Simulation summary

According to DFT-r2SCAN, cubic perovskite NaTaO3 (remark: doubtful) has a lowest zone-centre optic mode frequency (negative when imaginary) of 43.98 cm⁻¹. In experiments on unstrained Fe0.5Co0.5 (B2, Pm-3m), the ordered moment is 3 μB (for Fe, ordered alloy, approximate value, polarised neutron diffraction). At the DFT-PBE level, CoFe (space group Amm2) (-0.5% uniaxial strain along [001]) shows a density of states N(E) averaged over approximately EF ± 0.2 eV of 0.883 states/eV per atom, a spin polarization near the Fermi level of -63.05 %, a maximum local spin moment of 2.686 μ_B, an energy difference ΔE with respect to the unstrained lattice of 0.282 meV per atom and a σ_uniaxial (tensile > 0) of -1.226 GPa. Measurements on unstrained CuGaSe2 (I-42d) find a volume of 21.76 Å³/atom (293 K, diffraction). According to DFT-PBEsol, copper gallium selenide (CuGaSe2) (space group Pmn21, orthorhombic) (+2% biaxial strain in the (100) plane) has a mean atomic volume of 23 Å³ per atom. According to HSE06@PBE, KLi2BN2 (space group I4/mmm, tetragonal) (+0.5% biaxial strain in the (110) plane) has a computed min. direct gap of 5.290 eV. According to rev-vdW-DF2, cesium calcium tin bromide (Cs2CaSnBr6) (space group P4/mmm, tetragonal) (at 0.5 GPa) has a mean atomic volume of 38 Å³ per atom. According to PET-OMat-S (machine-learned potential), HfVN2F2 (space group Pm, monoclinic) has a mean atomic volume of 12 Å³ per atom. When PtMn (P4/mmm) is measured, the volume is 14.66 Å³/atom (diffraction). At the DFT-PBEsol level, the Pt-Mn compound PtMn (space group P4/mmm, tetragonal) (remark: not the ground state) shows a mean atomic volume of 15 Å³ per atom. According to PET-OMat-S (machine-learned potential), ordered MnS0.5Se0.5 (space group P-6m2, hexagonal) has a mean atomic volume of 16 Å³ per atom. In the lab, V3O5 (P2/c) shows an ordered moment of 1.28 μB (for V, the largest among four V sites, at 1.5 K, by neutron diffraction, on a powder). At the DFT-PBEsol level, high-temperature V3O5 (-3% biaxial strain in the (001) plane, other dimensions held) shows a density of states N(E) averaged over approximately EF ± 0.4 eV of 0.674 states/eV per atom, a spin polarization near the Fermi level of 55.51 %, a maximum local spin moment of 1.389 μ_B and an average in-plane stress (σxx + σyy)/2 (tensile > 0) of -12.39 GPa. At the DFT-PBEsol level, a freestanding sheet of TiSSe (remark: doubtful) shows an E_vac − EF of 5.5 eV. At the DFT-r2SCAN level, C11b Hf2Cu (+1.6% biaxial strain in the (001) plane, other dimensions held) shows a density of states N(E) averaged over approximately EF ± 0.2 eV of 0.489 states/eV per atom, a ⟨vF⟩ of 3.826 10⁵ m/s, an energy difference ΔE with respect to the unstrained lattice of 8.192 meV per atom and an average in-plane stress (σxx + σyy)/2 (tensile > 0) of 4.327 GPa. According to r2SCAN+rVV10, orthorhombic CsPbBr3 has a computed bandgap of 3.2 eV. In the lab, Sm2Hf2O7 (Fd-3m) shows a = 10.584 Å (polycrystal, 295 K, synchrotron X-ray diffraction). According to DFT-PBE, pyrochlore Sm2Hf2O7 has a calculated density of 8.453 g/cm³, a nearest-neighbor distance averaged over all atoms of 2.147 Å, a lattice parameter along the a axis of 10.65 Å and an average nearest-neighbor distance at the 8-coordinate Sm site of 2.512 Å. At the DFT-PBE level, bismuth ruthenium iron oxide (Bi2RuFeO6) (space group R3, rhombohedral) (+1.5% uniaxial strain along [0001]) shows a mean atomic volume of 13 Å³ per atom. According to DFT-PBEsol, wurtzite BeTe (space group P63mc, hexagonal) (+1.5% uniaxial strain along [11-20]) has an ε(0) of 8. According to DFT (LDA), ordered LiMg0.5Hg0.5 (space group Fm-3m, cubic) has a mean atomic volume of 16 Å³ per atom.